Calculated properties

Calculations on a sheet of ScSbTe3 with HSE yield a computed smallest direct gap of 1.584 eV.
Calculations on CrO2 (Pbcn) with MACE-MPA-0 (machine-learned potential) yield a V/N of 10 Å³/atom. In the lab, CrO2 (P42/mnm) shows a volume of 9.50 Å³/atom (diffraction).
Calculations on TaNb3As2Bi2 (Cm) with GGA-PBE yield an average distance from the Bi site to its 6 nearest neighbors of 2.911 Å.
Calculations on rhombohedral zinc silicon nitride (ZnSiN2) (R3m) with LDA yield a computed smallest direct gap of 0.894 eV.
Calculations on orthorhombic MoW2Nb (Pmmm) with PET-OMat-S (machine-learned potential) yield a V/N of 17 Å³/atom.
With CHGNet 0.3.0+D3(BJ) (machine-learned potential), we obtain for monoclinic silica (SiO2) (C2) ((001)-plane biaxial strain: -2%) an E_strain of 4.181 meV per atom and an average in-plane normal stress (+ tensile, − compressive) of -1.969 GPa.
Calculations on orthorhombic Nb2TiHfN4 (Pmm2) ((001)-plane biaxial strain: -0.75%) with GGA-PBEsol yield a longest Nb–neighbour distance in the first coordination sphere of 2.260 Å and a (001) out-of-plane strain of 0.597 %.
Calculations on hexagonal titanium phosphide (TiP) (P6_3/mmc) with PET-OMat-S (machine-learned potential) yield a V/N of 15 Å³/atom.